{"compound": "Hf2ZnGa5", "space_group": "Cmmm", "method": "MS1", "average volume per atom [Å3/atom]": 16.6}
{"compound": "InCu2La2", "space_group": "Immm, orthorhombic", "method": "PET-OMat-S (machine-learned potential)", "average volume per atom [Å3/atom]": 24.0, "measured": "InCu2La2 (P4/mbm): volume = 24.39 Å³/atom (diffraction)"}
{"compound": "InLu3S", "space_group": "Pm-3m, cubic", "method": "MS-PBEl", "average volume per atom [Å3/atom]": 24.6}
{"compound": "InTlSeCl6", "space_group": "I-4, tetragonal", "system": "uniaxial strain ε = -0.8% along [001]", "method": "PBEsol", "average volume per atom [Å3/atom]": 25.6}
{"compound": "Mg5S4Te", "space_group": "R3m, rhombohedral", "method": "r2SCAN", "average volume per atom [Å3/atom]": 24.6}
{"compound": "AlGa2InP4", "space_group": "P-4m2, tetragonal", "method": "PBEsol", "average volume per atom [Å3/atom]": 21.4}
{"compound": "FrBr2", "space_group": "C2/m, monoclinic", "method": "r2SCAN", "average volume per atom [Å3/atom]": 47.3}
{"compound": "Nb7Ge", "space_group": "Pm-3, cubic", "method": "BEEF-vdW", "average volume per atom [Å3/atom]": 17.9}
{"compound": "NbTa2AsSb2", "space_group": "Amm2, orthorhombic", "method": "r2SCAN", "average volume per atom [Å3/atom]": 19.9}
{"compound": "Al3RhZr3Ge2", "space_group": "P-62m, hexagonal", "method": "mBEEF", "average volume per atom [Å3/atom]": 17.0}
{"compound": "magnesium germanium arsenide", "space_group": "I-42d, tetragonal", "system": "at p = 4.5 GPa", "method": "PET-OMat-S+D3(BJ) (machine-learned potential)", "average volume per atom [Å3/atom]": 22.9}
{"compound": "Li2AuIn", "space_group": "F-43m", "method": "HSE06", "average volume per atom [Å3/atom]": 17.1, "measured": "volume = 16.90 Å³/atom (diffraction)"}
{"compound": "calcium titanate", "space_group": "R3c, rhombohedral", "method": "r2SCAN", "average volume per atom [Å3/atom]": 11.4, "measured": "CaTiO3 (Pnma): volume = 11.17 Å³/atom (diffraction)"}
{"compound": "MgBe3SeTe3", "space_group": "R3m, rhombohedral", "method": "SevenNet-l3i5 (machine-learned potential)", "average volume per atom [Å3/atom]": 23.9}
{"compound": "Ag3ZrY2", "space_group": "P-3m1, trigonal", "method": "PET-OMat-S (machine-learned potential)", "average volume per atom [Å3/atom]": 22.9}
{"compound": "Al2Hf3B4", "space_group": "R32, rhombohedral", "system": "uniaxial strain ε = -0.8% along [1-100]", "method": "r²SCAN+SOC", "average volume per atom [Å3/atom]": 12.3}
{"compound": "inverse perovskite AlSc3C", "method": "MS2", "average volume per atom [Å3/atom]": 18.4}
{"compound": "SnGe", "space_group": "F-43m, cubic", "method": "r2SCAN", "average volume per atom [Å3/atom]": 28.8}
{"compound": "AlNi2AgO4", "space_group": "I-42m, tetragonal", "system": "(110) biaxial strain, ε = +1.2%", "method": "SevenNet-l3i5 (machine-learned potential)", "average volume per atom [Å3/atom]": 12.7}
{"compound": "Zn2Si", "space_group": "Fm-3m, cubic", "system": "(001) biaxial strain, ε = -1%", "method": "r²SCAN+D4", "average volume per atom [Å3/atom]": 16.3}
{"compound": "BeZnSeTe", "space_group": "P3m1", "method": "PET-OMat-S (machine-learned potential)", "average volume per atom [Å3/atom]": 23.2}
{"compound": "Cd4S3Te", "space_group": "Cm, monoclinic", "system": "uniaxial strain ε = -1.5% along [100]", "method": "LDA", "average volume per atom [Å3/atom]": 26.4}
{"compound": "GaAgGeSe4", "space_group": "I-4, tetragonal", "method": "r2SCAN", "average volume per atom [Å3/atom]": 25.5}
{"compound": "platinum diantimonide", "space_group": "Fm-3m, cubic", "method": "optB88-vdW", "average volume per atom [Å3/atom]": 24.6, "measured": "PtSb2 (Pa-3): volume = 22.28 Å³/atom (diffraction)"}